Computed values

crystal; space group; case; theory; volume [Å³ per atom]; experimental value
CdHgCl2Br2; P21/m; -; PBE+D3(BJ); 27.7; -
scotlandite (lead sulfite); -; -; GGA-PBEsol; 14.5; volume 14.77 Å³/atom (diffraction)
ZrPdSn; F4̄3m; (111) biaxial strain, ε = +1.5%; GGA-PBE; 22.2; unstrained ZrPdSn (F-43m): volume 21.05 Å³/atom (diffraction)
FeCo₉; Amm2; -; PET-OMat-S (machine-learned potential); 10.8; -
rock-salt TaC; Fm-3m; -; revPBE; 11.3; volume 11.04 Å³/atom (diffraction)
AuO2; P42/mnm; -; DFT-LDA; 11.7; -
WGa₂B₂; Imm2; -; PET-OMat-S (machine-learned potential); 12.7; -
AlB6N6As; Fmm2; -; PBE+D3(BJ); 10.8; -
yttrium monoxide; F4̄3m; (110) biaxial strain, ε = -1%; CHGNet 0.3.0 (machine-learned potential); 18.0; -
ordered InP₀.₂As₀.₄Sb₀.₄; R3m; (0001) biaxial strain, ε = +1.5%; PET-OMat-S (machine-learned potential); 32.4; -
RbPb2I5; I4/mcm; at 4 GPa; PET-MAD-S 1.6 (machine-learned potential); 34.2; -
ordered Ga₀.₂₅Al₀.₇₅As; Pm; -; PBE+D3(BJ); 22.8; -
ordered Ba₀.₅Sr₀.₅HfO₃; P4/mmm; (001) biaxial strain, ε = +2%; GGA-PBE; 14.9; -
Cu2ScAlO4; P-3m1; -; PBEsol+U; 11.4; -
ordered Hf₀.₅Ti₀.₅O₂; Pc; (001) biaxial strain, ε = -0.5%; PET-OMat-S (machine-learned potential); 11.0; -
BiAlSb₂; P4̄m2; -; MACE-MPA-0+D3(BJ) (machine-learned potential); 34.6; -
Nb₂Ti₂CN₃; Cmmm; -2.25% strain applied along the [001] axis; PET-OMat-S (machine-learned potential); 10.5; -
rutile titanium dioxide; -; (100) biaxial strain, ε = -3%; GFN1-xTB (tight binding); 9.0; unstrained TiO2 (P42/mnm): volume 10.38 Å³/atom (diffraction)
barium carbonate; R32; -; DFT-LDA; 16.2; BaCO3 (Pnma): volume 15.22 Å³/atom (diffraction)
elpasolite CLYC; -; -; GGA-PBEsol; 27.8; volume 28.82 Å³/atom (diffraction)
half-Heusler ScNiBi; -; (001) biaxial strain, ε = -1.6%; GGA-PBE; 19.9; -
MoTe₄Br; P1̄; external pressure of 4 GPa; PBE+D3(BJ); 26.0; -
Zr₂HfO₆; I4/mmm; -; PET-OMat-S (machine-learned potential); 11.1; -
NiAs-type NiTe; P63/mmc; -; CHGNet 0.3.0 (machine-learned potential); 18.4; volume 18.45 Å³/atom (diffraction)
Gadox (gadolinium oxysulfide); -; -; MACE-MPA-0 (machine-learned potential); 17.3; volume 17.12 Å³/atom (diffraction)
RhCo₃Pt; R3m; (0001) biaxial strain, ε = -0.8%; MACE-MPA-0 (machine-learned potential); 12.8; -
Ti₂WGe₆; C222; (001) biaxial strain, ε = +3%; GGA-PBEsol; 16.0; -
Mn₂PtNi₅; Cmmm; -; GGA-PBEsol; 11.5; -
SbAlP₂; R3m; -; GGA-PBEsol; 25.3; -
trigonal BaSi2; P-3m1; -; MACE-MPA-0 (machine-learned potential); 25.7; volume 25.20 Å³/atom (diffraction)
ordered Sn₀.₂₅Si₀.₇₅; R3m; -; PET-OMat-S (machine-learned potential); 23.9; -
ordered Hf₀.₄Zr₀.₆N; C2/m; (010) biaxial strain, ε = -2.4%; PET-OMat-S (machine-learned potential); 11.6; -